First-principles data

At the PET-MAD-S 1.6 (machine-learned potential) level, BaLaZn2Sb2 [P-3m1] shows an average volume per atom of 28.8 A^3/atom. At the SCAN level, RhPt2Zn [P4/mmm] shows an average volume per atom of 14.0 A^3/atom. According to PET-OMAD-S (machine-learned potential), TaTi3Ge2 [I4mm] has an average volume per atom of 15.8 A^3/atom. At the HSE level, Sc3Pt2Ga [P4/mmm] shows an average volume per atom of 18.1 A^3/atom. According to r2SCAN+D4, Sb5AsP6 [P31m] has an average volume per atom of 27.2 A^3/atom. According to HSE, vanadium monoboride [Pnma] has an average volume per atom of 8.8 A^3/atom. In experiments on VB (Cmcm), the volume is 9.16 Å³/atom (295 K, diffraction). At the SevenNet-l3i5+D3(BJ) (machine-learned potential) level, HfSeHI [Cm] shows an average volume per atom of 19.5 A^3/atom. At the GGA-PBEsol level, Ti2Pd [Fmmm] shows an average volume per atom of 15.5 A^3/atom. As measured, Ti2Pd (I4/mmm) has a volume of 16.00 Å³/atom (diffraction). According to r²SCAN, CdZn4O5 [R3m] has an average volume per atom of 12.6 A^3/atom. At the r²SCAN level, zinc aluminate spinel (under biaxial strain of -0.5% in the (001) plane) shows an average volume per atom of 9.4 A^3/atom. Experiment gives unstrained ZnAl2O4 (Fd-3m) a volume of 9.44 Å³/atom (diffraction). According to GGA-PBEsol, half-Heusler MgAuSn has an average volume per atom of 22.0 A^3/atom. Experiment gives MgAuSn (F-43m) a volume of 21.95 Å³/atom (diffraction). According to PET-OMAD-S+D3(BJ) (machine-learned potential), GaBrCl2 [P1] has an average volume per atom of 23.3 A^3/atom. At the MACE-MPA-0 (machine-learned potential) level, Cd2HgZnSe4 [I-4] shows an average volume per atom of 28.6 A^3/atom. According to r²SCAN, LuCuSn [P63mc] has an average volume per atom of 20.4 A^3/atom. At the r2SCAN+D3(BJ) level, strontium zinc oxide [R-3m] (at 3 GPa) shows an average volume per atom of 17.7 A^3/atom. Experimentally, SrZnO2 (Pnma) at ambient pressure has a volume of 13.90 Å³/atom (diffraction). At the rVV10 level, Se2I2BrCl [P1] shows an average volume per atom of 36.1 A^3/atom. According to r²SCAN, GaAlN2 [P-4m2] (at 7.5 GPa) has an average volume per atom of 10.5 A^3/atom. According to HSE, Co2HfGa [P4/mmm] (under biaxial strain of -1.5% in the (001) plane) has an average volume per atom of 13.1 A^3/atom. At the HSE12s level, Ag4RhNi [I422] shows an average volume per atom of 17.3 A^3/atom. According to r2SCAN-L, WTi2Al [P42/mmc] has an average volume per atom of 16.0 A^3/atom. At the GGA-PBEsol level, ZrRuAu2 [P4/mmm] shows an average volume per atom of 16.5 A^3/atom. According to r²SCAN, Zr6C2O [P-31m] has an average volume per atom of 16.9 A^3/atom. According to LDA, chalcopyrite copper aluminum disulfide has an average volume per atom of 17.6 A^3/atom. Experiment gives CuAlS2 (I-42d) a volume of 18.57 Å³/atom (diffraction). At the r²SCAN level, LuH2Se2Cl [P21/m] shows an average volume per atom of 20.4 A^3/atom.